NaLiMg2F6 in R3 was studied in DFT (PBEsol), where its ρ_calc equals 2.93 g/cm3.
Within Boltzmann equation in r2SCAN, scheelite-type KTcO4 in I41/a (temperature: 300) is found to have a directionally averaged lattice contribution to the thermal conductivity at room temperature (DFT, r2SCAN) of 0.92 W/(m K), a smallest principal value of the lattice thermal conductivity tensor at room temperature from the Boltzmann transport equation with r²SCAN of 0.90 W/(m K), a κL,max/κL,min at room temperature (r2SCAN, BTE) of 1.03, a mean relative phonon linewidth at room temperature (BTE, r2SCAN) of 6.1 % and a Wigner coherence term as a fraction of the total lattice thermal conductivity at room temperature (r2SCAN, Boltzmann transport) of 25 %.
In the lab, BaGeMg (P4/nmm) shows a volume of 28.42 Å³/atom (diffraction). Within r2SCAN meta-GGA, orthorhombic BaGeMg in Pnma, No. 62 is found to have a V/N of 28.6 A^3/atom.
Measurements on TlSbSe2 (monoclinic, P21) find a band gap of 0.82 eV (single crystal). Within HSE06 hybrid DFT, TlSbSe2 in R3m is found to have a calculated minimum direct band gap of 0.50 eV.
orthorhombic B3BeW2 in Pmm2, No. 25 was studied in DFT (PBEsol), where its E_form equals -0.21 eV per atom.
Within rev-vdW-DF2, BiSb2TeBr in R3m is found to have a net spin moment of 0.00 Bohr magnetons per atom.
trigonal CuScTe2 in P3m1, No. 156 was studied in a calculation of effective masses (r2SCAN on HSE06's structure, without spin-orbit coupling), where its hole effective mass in the lightest direction equals 0.28 m_e, its mh* along the heaviest direction equals 0.52 m_e, its DOS effective mass md* for holes equals 0.99 m_e, its vertical energy spacing from the valence band edge to the next band below equals 0.00 eV and its smallest energy separation to the next band among states near the valence band maximum equals 0.00 eV.
Within r2SCAN+rVV10, Rb3AuPb4 in Imm2 is found to have a V/N of 40.5 A^3/atom.
monoclinic Ba3O9Ti2Zr in Cm, No. 8 was studied in r2SCAN meta-GGA, where its V/N equals 13.5 A^3/atom.
Within r2SCAN meta-GGA, chalcopyrite-type AgFeS2 is found to have a me* of 1.44 m_e.
Within r2SCAN+rVV10 with independent particles and r2SCAN+rVV10's gap, where absorption reaches 1 per μm, antiperovskite BrK3O is found to have an absorption onset (α = 1 μm⁻¹) of 1.40 eV.
Within r2SCAN meta-GGA, monoclinic Cl4I2Rb2Te in C2/m, No. 12 is found to have a V/N of 36.5 A^3/atom.
Within r2SCAN meta-GGA, hexagonal N2PtTi3 in P63/mmc, No. 194 is found to have a net spin moment of 0.00 Bohr magnetons per atom.
hexagonal GeIrTh in P-62m, No. 189 was studied in r2SCAN meta-GGA, where its net spin moment equals 0.00 Bohr magnetons per atom.
Within r2SCAN meta-GGA, Be2Ga2Te5 in C2 is found to have a ρ_calc of 5.30 g/cm3 and a cohesive energy of the solid of 3.16 eV per atom.
Within r2SCAN meta-GGA, orthorhombic CMo2ReSi in Cmcm, No. 63 is found to have a ρ_calc of 10.73 g/cm3, an energy relative to competing phases of 153 meV/atom, a cohesive energy of the solid of 6.32 eV per atom and a DOS at the Fermi level of 0.67 per eV per atom.
Within HSE06 hybrid DFT, monoclinic CdCl2O2Sr2 in C2/m, No. 12 is found to have a calculated minimum direct band gap of 5.05 eV.
marcasite P2Ru was studied in r2SCAN, quasi-harmonic to first order, where its αV/3 at room temperature (r2SCAN) equals 5.1 ppm/°C, its average linear thermal expansion coefficient from 300 to 1000 K calculated with r2SCAN equals 5.9 ppm/°C and its mode-averaged Grüneisen parameter at room temperature calculated with the r²SCAN functional equals 1.27.
rhombohedral I2Sb2SnTe3 in R-3m, No. 166 was studied in r2SCAN+rVV10 with independent particles and HSE06's gap, where absorption reaches 1 per μm (remark: by direct transitions alone, 0.15 eV above the indirect gap), where its absorption onset (α = 1 μm⁻¹) equals 1.06 eV.
cubic BiIrZr in F-43m, No. 216 was studied in HSE06 hybrid DFT, where its calculated minimum direct band gap equals 0.91 eV.
Cs2WTe4 in P21/m was studied in r2SCAN+rVV10, where its V/N equals 43.0 A^3/atom.
Within r2SCAN+rVV10, averaged at 300 K, RbNbS3 in Cmc21 is found to have a mean hole effective mass mh* of 1.58 m_e.
ScZr2O5Br in Pmn21 was studied in r2SCAN+D4, where its E_form equals -3.53 eV per atom.
Within r2SCAN+rVV10, rhombohedral N2NaPa in R-3m, No. 166 is found to have a me* of 3.70 m_e.